How well do first-principles methods describe Tb3Mn3Ga2Si (P-62m)?

Volume. Experiment gives 20.09 Å³/atom (diffraction). Calculations give 20.21 Å³/atom with DFT (r2SCAN).